Calculated properties

compound  space group  case  lab value  theory  remark  result
barium strontium nickel oxide Ba2SrNi2O5  No. 71  -  -  PBE+U  -  lattice constant a 3.629 Å; lattice constant b 4.207 Å; lattice constant c 21.09 Å
aluminum gallium nitride Al5GaN6  No. 123  -  -  PET-OMAD-S (machine-learned potential)  -  bulk modulus 255 GPa
β-NiZn  Pm-3m  -  volume = 12.30 Å³/atom (diffraction)  PET-OMat-S (machine-learned potential)  -  volume 12.0 Å³ per atom
YLuSi2O7  No. 5  -  -  GGA-PBEsol  without LO-TO splitting  highest zone-center phonon 1070 cm⁻¹
magnesium titanium tin oxide Mg2TiSnO6  No. 146  under biaxial strain of -3.6% in the (10-10) plane, other dimensions fixed  -  LDA+U  -  hole mass (harmonic mean over directions) 1.758 m_e
tungsten molybdenum sulfide W2MoS6  -  sheet, strained +1% along both in-plane axes  -  GGA-PBEsol  doubtful  hole mass (harmonic mean over directions) 2.705 m_e
lanthanum yttrium aluminum oxide La2YAl3O9  No. 123  under biaxial strain of +1.5% in the (001) plane, other dimensions fixed  -  LAK  -  electron effective mass 0.55 electron masses
RhAgCu4 intermetallic  No. 8  -  -  PET-OMat-S (machine-learned potential)  -  shear modulus (Hill average) 38.48 GPa; Young's modulus (Hill average) 106.0 GPa; Poisson's ratio (Hill average) 0.378; longitudinal speed of sound in a polycrystal 4.497 km/s; transverse speed of sound in a polycrystal 1.992 km/s; elastic Debye temperature 282.7 K
NiCuIn intermetallic  No. 156  -  -  r²SCAN  -  volume 14.2 Å³ per atom
strontium niobium nickel oxide SrNbNi4O8  No. 83  -  -  PBE+U  -  formation energy -1.42 eV per atom
NiTa2 intermetallic  No. 225  uniaxial strain ∥ [001]: +0.8%  unstrained NiTa2 (I4/mcm): volume = 15.55 Å³/atom (diffraction)  PET-OMAD-S (machine-learned potential)  -  volume 17.0 Å³ per atom
scandium aluminum nitride ScAlN2  No. 156  +3.6% [11-20] uniaxial strain, lateral dimensions fixed  -  DFT-LDA  -  theoretical band gap 2.91 eV